{"compound": "AgAlCl₄", "space_group": "C2/m, #12", "method": "PBE+D3(BJ)", "directional harmonic mean hole mass ⟨1/m_h*⟩⁻¹ [mₑ]": 3.042, "Voigt–Reuss–Hill shear modulus [GPa]": 8.95, "VRH-averaged elastic modulus E [GPa]": 23.45}
{"compound": "C₆Li", "space_group": "P6/mmm, #191", "system": "Mg_Li center, under -3% of biaxial strain in the (0001) plane, 1 in 6", "method": "GGA-PBEsol", "remark": "doubtful: the k-mesh, or the interpolation on it, may be too coarse", "c [Å]": 3.714, "average of the 12 shortest interatomic distances from the doping site [Å]": 2.328, "relative variation of the volume per atom [%]": -0.331}
{"compound": "In2Al2N3P", "space_group": "Cm", "system": "(010) surface, 8.8 Å film", "method": "RPBE+D3", "remark": "doubtful: it includes the strain energy of another functional's geometry", "surface energy γ [J/m²]": 1.15}
{"compound": "PbSr", "space_group": "P2₁/m, #11", "method": "PET-OMat-S (machine-learned potential)", "volume [Å³ per atom]": 37.6, "experiment": "PbSr (Cmcm): volume = 35.66 Å³/atom (diffraction)"}
{"compound": "Bi₂CdK₂Zn", "space_group": "P6̄m2, #187", "method": "PET-OMAD-S+D3(BJ) (machine-learned potential)", "formation energy [eV/atom]": -0.22}
{"compound": "SnPbS2", "system": "(110) film, about 12 Å thick ({100} on the underlying cubic axes), with Cd for the outermost Pb", "method": "rev-vdW-DF2", "remark": "doubtful", "N(E) within ~0.2 eV of E_F [states/eV per atom]": 0.092}
{"compound": "half-Heusler NiSbSc", "system": "neutral Scᵢ center, 24-atom cell", "method": "r²SCAN", "maximum host-atom displacement [Å]": 0.185}
{"compound": "AlBN₂(112̄0) slab", "space_group": "P3m1, #156", "system": "7.1 Å film", "method": "GGA-PBE", "computed band gap [eV]": 2.54}
{"compound": "B₂GaInSb₄", "space_group": "Cm, #8", "method": "r²SCAN", "volume [Å³ per atom]": 24.5}
{"compound": "BeZnSe2", "space_group": "I-42d", "system": "(110) surface, 5.8 Å film", "method": "GGA-PBE", "average nearest-neighbor distance [Å]": 2.245, "extent of the slab's atomic coordinates along the surface normal [Å]": 4.370, "min. internuclear distance [Å]": 2.159}
{"compound": "GeN₄Si₂", "space_group": "Cc, #9", "system": "Sb_Si center (site 2 of 2), 1 in 8", "method": "TASK", "maximum atom-resolved spin moment [Bohr magnetons]": 0.204}
{"compound": "WTiSe4", "system": "sheet", "method": "r²SCAN", "N(E) within ~0.4 eV of E_F [states/eV per atom]": 0.440}
{"compound": "Bi₃SbSe₃Te₃", "space_group": "Pm, #6", "system": "sheet, 2 layers", "method": "PET-MAD-S 1.6+D3(BJ) (machine-learned potential)", "cleaving energy [J/m²]": 0.34}
{"compound": "C₂NbSi", "space_group": "P3m1, #156", "method": "GGA-PBEsol", "cell length a [Å]": 3.205, "c [Å]": 21.74}
{"compound": "CrTe₃Zn₂(010) slab", "space_group": "Imm2, #44", "system": "19.8 Å film", "method": "GGA-PBE", "N(E) within ~0.2 eV of E_F [states/eV per atom]": 0.446, "degree of spin polarisation around E_F [%]": 100, "maximum atom-resolved spin moment [Bohr magnetons]": 3.620}
{"compound": "MgO", "system": "neutral Fᵢ center, 54-atom cell", "method": "AM05", "total magnetic moment per cell [Bohr magnetons]": 1, "maximum atom-resolved spin moment [Bohr magnetons]": 0.598}
{"compound": "Mg", "space_group": "Fm-3m", "system": "(001) surface, 15.8 Å film", "method": "GGA-PBE", "electron work function [eV]": 3.62, "experiment": "Mg (P63/mmc): work function = 3.7 eV (photoelectric)"}
{"compound": "wurtzite AlN", "space_group": "P63mc", "system": "under -0.5% of biaxial strain in the (0001) plane", "method": "PBE+D3(BJ)", "computed maximum bandgap in the neighbourhood of the Fermi energy [eV]": 4.269, "computed electronic gap between occupied and empty levels [eV]": 4.269, "experiment": "unstrained AlN (wurtzite, P63mc): band gap = 6.2 eV (300 K, direct)"}
{"compound": "Cd2SSe", "space_group": "R3m", "system": "(11-20) surface, 4.2 Å film", "method": "HSE06@PBE", "computed band gap [eV]": 2.84}
{"compound": "AsGaInP", "space_group": "P1, #1", "method": "GGA-PBEsol", "cell length a [Å]": 4.060, "unit cell dimension b [Å]": 6.725, "c [Å]": 10.74}
{"compound": "Pb5SeTe4", "space_group": "R-3m", "method": "GGA-PBEsol", "formation energy [eV/atom]": -0.40}
{"compound": "Ca₂ClN(112̄0) slab", "space_group": "R3̄m, #166", "system": "5.4 Å film", "method": "GGA-PBEsol", "electron affinity χ [eV]": 2.13}
{"compound": "Al₂NP", "space_group": "R3̄m, #166", "system": "neutral Oᵢ center, 28-atom cell", "method": "GGA-PBE", "N(E) within ~0.4 eV of E_F [states/eV per atom]": 0.141}
{"compound": "Ni2GeSi", "space_group": "Pmm2", "system": "(110) surface, 6.8 Å film", "method": "DFT-LDA", "remark": "doubtful: it includes the strain energy of another functional's geometry", "surface energy γ [J/m²]": 1.19}
{"compound": "Mn₂STe(112̄0) slab", "space_group": "R3m, #160", "system": "6.3 Å film", "method": "GGA-PBEsol", "electron work function [eV]": 4.97}
{"compound": "BiSbSeTe₂", "space_group": "R3m, #160", "system": "sheet, 2 layers", "method": "PBE+D3(BJ)", "computed band gap [eV]": 0.44}
{"compound": "InGaN2", "space_group": "P3m1", "system": "(11-20) surface, 6.7 Å film", "method": "HSE06@PBE", "VBM depth below vacuum [eV]": 6.16}
{"compound": "K₂PbSiTe₄(010) slab", "space_group": "C2/m, #12", "system": "8.4 Å film", "method": "GGA-PBE", "computed band gap [eV]": 1.26}
{"compound": "Au3Ag2Cu7", "space_group": "P-4m2", "system": "Mn substituting for Cu (site 2 of 4), 14.3% Mn", "method": "GGA-PBEsol", "N(E) within ~0.4 eV of E_F [states/eV per atom]": 0.357, "degree of spin polarisation around E_F [%]": -27.18, "total magnetic moment per cell [Bohr magnetons]": 4.271, "maximum atom-resolved spin moment [Bohr magnetons]": 3.881}
{"compound": "AlGa₃In₂N₆", "space_group": "P1, #1", "method": "GGA-PBEsol", "static k value": 11.3}
{"compound": "CuSe", "space_group": "F4̄3m, #216", "method": "GGA-PBEsol", "cell length a [Å]": 5.400, "mass density [g/cm^3]": 6.010, "average nearest-neighbor distance [Å]": 2.338, "min. internuclear distance [Å]": 2.338, "experiment": "CuSe (klockmannite, P63/mmc): density = 6.12 g/cm³ (calculated from X-ray cell)"}
{"compound": "AgCl₂Li(112̄0) slab", "space_group": "R3̄m, #166", "system": "7.4 Å film", "method": "GGA-PBEsol", "surface energy γ [J/m²]": 0.30}